CuSeO3 (P21/c): calculated and measured properties

Volume. In the lab it is 13.36 Å³/atom (diffraction). Calculations give 13.53 Å³/atom with r2SCAN meta-GGA and 13.48 Å³/atom with r²SCAN+U.

Néel temperature. In the lab it is 8 K (by magnetic susceptibility, on a single crystal). Calculations give 13 K with r²SCAN+U.